AlGa4In3P8 (Pm); PBE; volume 23 Å³ per atom
wurtzite BP, at a pressure of 10 GPa; PET-MAD-S 1.6 (machine-learned potential); volume 11 Å³ per atom [observed: BP (F-43m) at ambient pressure: volume = 11.68 Å³/atom (diffraction)]
AlGaNP (Cm), -3% (010) biaxial strain; LDA; volume 14 Å³ per atom
AlRuCe2O6 (P4/mmm), at a pressure of 2.5 GPa; PBEsol; volume 11 Å³ per atom
rock-salt ScS; PBEsol; volume 17 Å³ per atom [observed: volume = 17.23 Å³/atom (diffraction)]
Ti2Ba3O7 (Fmm2); PET-MAD-S 1.6 (machine-learned potential); volume 14 Å³ per atom
KLiPbN2 (P-4m2); PBE; volume 19 Å³ per atom
Hf6C5 (C2/m), +2.4% (001) biaxial strain; LDA; volume 13 Å³ per atom
ilmenite SnCdO3 (R-3); SevenNet-0 (machine-learned potential); volume 14 Å³ per atom
Ga2InAlO6 (P-3m1); MACE-MPA-0 (machine-learned potential); volume 11 Å³ per atom
In2PSb (P3m1), +0.5% strain applied along the [0001] axis; SevenNet-l3i5 (machine-learned potential); volume 32 Å³ per atom
SiGe (R3m); Tersoff (force field); volume 21 Å³ per atom